C₁₈Br₆ [Fdd2] was studied in evGW@r2SCAN, where its calculated energy band gap equals 3.1 eV. Within optPBE-vdW, PtSn₂S₆ [C2/m] (-1% (001) biaxial strain) is found to have a calculated energy band gap of 1.3 eV. GaPdGd [P6̄2m] was studied in HISS, where its calculated energy band gap equals 0.0 eV. Within LDA, 2H-niobium disulphide (uniaxial strain ε = +1.5% along [11̄00]) is found to have a calculated energy band gap of 0.0 eV. Measurements on unstrained NbS2 (P63/mmc) find a band gap of 0 eV (a metal, no gap). manganese monosilicide [Pm3̄m] was studied in GW (G₀W₀@PBE), where its calculated energy band gap equals 0.0 eV. Measurements on MnSi (P213) find a band gap of 0 eV (a metal, no gap). Within GAM, C₂Cl₁₆Si₆ [P1̄] (pressure: 1.5 GPa) is found to have a calculated energy band gap of 4.7 eV. Within GFN1-xTB (tight binding), Ti₂ZnO₄ [Cmcm] is found to have a calculated energy band gap of 0.0 eV. CdSr₂H₆ [I4/mmm] was studied in r²SCAN, where its calculated energy band gap equals 1.1 eV. NbNi2 [Immm] (+3.6% shear strain between [001] and [100]) was studied in PBEsol+DMFT, where its calculated energy band gap equals 0.0 eV. ordered Zr₀.₅Ti₀.₅Se₂ [P2/m] (-3% (001) biaxial strain) was studied in PBEsol+DMFT, where its calculated energy band gap equals 0.0 eV. Within PBEsol+DMFT, Ni₄PdCo₂Mn [Pmmm] is found to have a calculated energy band gap of 0.0 eV. IrCa₂O₄ [I4/mmm] was studied in BLYP, where its calculated energy band gap equals 0.0 eV.